Computed values

With GGA-PBE, we obtain for ZrMo2O8 in C2/c (-3% biaxial strain in the (010) plane) an average volume per atom of 13 A^3/atom. Experimentally, unstrained ZrMo2O8 (C2/c) has a volume of 13.00 Å³/atom (diffraction).
Calculations on a two-dimensional (2D) nanosheet of GeBiSbS₄ with GGA-PBEsol yield an E_form of -0.3 eV/atom.
With GGA-PBE, we obtain for ZnCdMn₂O₄ in P4/mmm (at the lattice parameters of Mg₂CdZnO₄) a DOS within ~0.2 eV of EF of 0.176 states/eV per atom, a degree of spin polarisation around EF of 52.96 % and a largest on-site spin moment of 4.434 μ_B.
Calculations on InGaO3 in Cm (-3% uniaxial strain along [010]) with PBE+D3 yield an electron band mass of 0.16 m0.
With PW91, we obtain for MgPdF4 in Cmmm (-1% biaxial strain in the (010) plane) a DOS within ~0.2 eV of EF of 0.828 states/eV per atom, a strain energy per atom of 1.626 meV per atom and an average of the two in-plane principal stresses (tension taken as positive) of -2.160 GPa.
Calculations on half-Heusler BiNiY with PW91 yield an average volume per atom of 23 A^3/atom.
Calculations on Si3C2 in Cm with GFN1-xTB (tight binding) yield a DOS within ~0.2 eV of EF of 0.217 states/eV per atom.
With r²SCAN, we obtain for CsCl-type CsBr in Pm-3m an average volume per atom of 40 A^3/atom.
With vdW-DF-C09, we obtain for I₂O₅ in P2₁/c (biaxial ε∥ = -3%, (010) plane) a calculated energy band gap of 2.5 eV.
Calculations on GaBO₂Te in Cc with PBE+D3(BJ) (remark: doubtful: it includes the strain energy of another functional's geometry) yield an E_form of -1.1 eV/atom.
Calculations on ordered Sn₀.₅Si₀.₅O₂ in C2 (uniaxial strain ∥ [001]: +3%, transverse dimensions constant) with HSE06@PBE yield a calculated energy band gap of 4.8 eV.
Calculations on Mg4MnNi in P6222 with GGA-PBE yield a largest on-site spin moment of 3.460 μ_B.
Calculations on Pb3Ti2ZrO9 in P4/mmm with PBE0 (remark: doubtful: the step to a band edge, which was taken from another method's bands, may not hold here) yield a calculated energy band gap of 3.6 eV.
With RPBE, we obtain for Cd6S5Se in Cm (+3% biaxial strain in the (001) plane) a strain energy per atom of 9.496 meV per atom and an average of the two in-plane principal stresses (tension taken as positive) of 1.770 GPa.
Calculations on HfTi₂CN₂ in I4/mmm with GGA-PBE yield a DOS within ~0.2 eV of EF of 0.381 states/eV per atom.
Calculations on Ti₂ZrHfSe₈ in Pmm2 with MACE-MPA-0 (machine-learned potential) (remark: without LO-TO splitting) yield a highest Γ-point phonon frequency of 194 cm⁻¹.
Calculations on ordered Ga₀.₅Al₀.₅Sb in Ima2 with LDA yield an E_form of -0.1 eV/atom.
With LDA, we obtain for a sheet of Pb2SSe (+1% biaxial strain in its plane) a mean NN distance of 2.705 Å, a thickness t measured between outermost atomic centres of 2.830 Å, a shortest S nearest-neighbour distance of 2.644 Å and a largest S–ligand distance in the first coordination shell of 2.960 Å.
Calculations on a two-dimensional (2D) nanosheet of InSe (ε_biax = +2% in plane) with HSE06@PBE yield an ionization potential of 5.8 eV.
Calculations on ZrTe2 in P-3m1 with r²SCAN+rVV10 yield a DOS within ~0.2 eV of EF of 0.279 states/eV per atom and a Fermi-surface average of vF of 5.203 10⁵ m/s.
Calculations on Fe3Co4Ni2Ge3 in P-3m1 with GGA-PBE yield a density of 8.628 g/cc, a mean NN distance of 2.471 Å, a lattice parameter a of 4.061 Å, a unit-cell edge length c of 9.952 Å and an average first-shell bond length around the Ge site of 2.612 Å.
Calculations on NiRuSi₄ in P4/mmm with GGA-PBEsol (remark: without LO-TO splitting) yield a highest Γ-point phonon frequency of 394 cm⁻¹.
With GW (G0W0@PBEsol), we obtain for GaInPAs in P3m1 (biaxial ε∥ = +1%, (112̄0) plane) a calculated energy band gap of 0.8 eV.
Calculations on Au2GaAl3 in Pmmm (at 6 GPa) with GGA-PBEsol (remark: doubtful: it relaxed to a cell whose proportions differ from the given one's by over 8%) yield a DOS within ~0.2 eV of EF of 0.323 states/eV per atom.